First-principles data

At the DFT-PBE level, Zr3Sn in Fm-3m (under uniaxial strain of +1.5% in the [111] direction) shows an atomic volume of 22 A^3/atom. As measured, unstrained Zr3Sn (Pm-3n) has a volume of 22.31 Å³/atom (diffraction).

At the DFT-PBEsol level, HfSnO4 in Cmmm (under uniaxial strain of -2.4% in the [100] direction) shows an E_strain of 8.188 meV per atom and a uniaxial stress (tension positive) of -8.643 GPa.

According to DFT-PBE, Cs2S3 in Cmc21 has an atomic volume of 37 A^3/atom. Measurements on it find a volume of 34.21 Å³/atom (diffraction).

According to MACE-MPA-0 (machine-learned potential), Ga2O2Se in I4/mmm (remark: without LO-TO splitting) has an ω_max(Γ) of 651 cm-1.

At the DFT-PBE level, La2RuAlO6 in P4/mmm (remark: doubtful: it includes the strain energy of another functional's geometry) shows an E_f of -2.8 eV per atom.

According to DFT-PBEsol, Cs2FBr in P4/mbm (remark: without LO-TO splitting) has an ω_max(Γ) of 203 cm-1.

At the DFT (r2SCAN) level, TaTiW5Mo in R3m shows an atomic volume of 16 A^3/atom.

According to DFT (LDA), TiSn3S8 in R-3m has a conduction-band effective mass of 0.62 m_0.

According to DFT (LDA), Pt4Se7Te in Cm has a D(E) averaged from about 0.4 eV below to about 0.4 eV above EF of 0.312 states/eV per atom.

According to DFT-PBE, C2GeSi in C2/m (under 6 GPa pressure) has a D(E) averaged from about 0.2 eV below to about 0.2 eV above EF of 0.152 states/eV per atom.

At the DFT-PBE level, Ba2HfZrO6 in P4/mmm (under uniaxial strain of +2.25% in the [001] direction) shows an E_strain of 5.831 meV per atom and a uniaxial stress (tension positive) of 5.247 GPa.

According to DFT-PBEsol, rutile SnO2 in P42/mnm has a lowest optical phonon frequency at Γ (imaginary shown as negative) of 102.1 cm-1.

According to HSE06@PBE, SnSi2O6 in C2 (biaxial ε∥ = +0.75%, (001) plane) has a computed Eg (direct) of 5.437 eV.

According to DFT (LDA), La2RuVO6 in P4/mmm (under 7.5 GPa pressure) has a degree of spin polarisation around EF of 43.92 %.

According to r2SCAN+rVV10, 3R graphite (C) (biaxial ε∥ = -2%, (0001) plane) has an atomic volume of 8 A^3/atom. Measurements on unstrained C (R-3m) find a volume of 8.74 Å³/atom (diffraction).

According to DFT-PBEsol, In2Ge2O7 in Fd-3m (at 6 GPa) has an atomic volume of 10 A^3/atom. In experiments on In2Ge2O7 (C2/m) at ambient pressure, the volume is 12.73 Å³/atom (300 K, diffraction).

According to AM05, Ta2CoCu in P4/mmm has a computed Eg of 0.0 eV.

At the DFT-PBEsol level, LiCo6Bi4 in P-6m2 shows a net spin moment of 0.4 Bohr magnetons per atom.

According to PET-OMAD-S (machine-learned potential), HfSiC2 in P63mc (biaxial ε∥ = +1.5%, (0001) plane) has an atomic volume of 13 A^3/atom.

At the DFT-PBEsol level, Ga3AlN2Sb2 in Pmm2 shows a cell length a of 3.176 Å, a cell length b of 4.031 Å, a lattice parameter c of 11.55 Å, a density of 5.703 g/cm³ and a ⟨dNN⟩ of 2.146 Å.

According to MACE-MPA-0 (machine-learned potential), InGaSb2 in Cm (remark: without LO-TO splitting) has an ω_max(Γ) of 196 cm-1.

At the DFT-PBE level, CdZnO2 in Cm (biaxial ε∥ = -3%, (001) plane) (remark: doubtful) shows an E_strain of 10.29 meV per atom.

According to DFT-PBE, Cs5RbCl6 in P2/m has a bulk modulus of 15 GPa.

According to CHGNet 0.3.0 (machine-learned potential), Ga2AsSb in R3m (under uniaxial strain of +3% in the [0001] direction) has an E_strain of 2.084 meV per atom and a uniaxial stress (tension positive) of 0.782 GPa.

At the MACE-MPA-0 (machine-learned potential) level, SrZnHf2O6 in P4/mmm shows an E_f of -2.8 eV per atom.

According to DFT (r2SCAN), TaWMoAl in F-43m has a D(E) averaged from about 0.2 eV below to about 0.2 eV above EF of 1.030 states/eV per atom and a Fermi velocity averaged over the Fermi surface of 3.570 10⁵ m/s.

According to DFT (r2SCAN), KThCuS3 in Cmcm (remark: without LO-TO splitting) has an ω_max(Γ) of 334 cm-1.

According to DFT-PBE, NaRu3Si2 in P6/mmm has a D(E) averaged from about 0.2 eV below to about 0.2 eV above EF of 0.956 states/eV per atom, a degree of spin polarisation around EF of -8.38 % and a max. atomic spin moment ms of 0.509 Bohr magnetons.

At the rev-vdW-DF2 level, CuGaO2 in R3m shows a cell length a of 3.270 Å, a lattice parameter c of 15.83 Å, a density of 5.616 g/cm³ and a ⟨dNN⟩ of 1.914 Å. Measurements on CuGaO2 (R-3m) find a density of 6.034 g/cm³ (X-ray).

At the GW (G0W0 from PBE) level, GeSiO4 in Cmmm (using the TiSiO4 cell parameters) shows a computed Eg of 4.3 eV.

According to RPBE, Pt2NiCuAl5 in P3m1 has a D(E) averaged from about 0.2 eV below to about 0.2 eV above EF of 0.537 states/eV per atom.

According to DFT-PBE, Pb2HfTiO6 in I4/m (-1.5% uniaxial strain along [100]) has an atomic volume of 13 A^3/atom.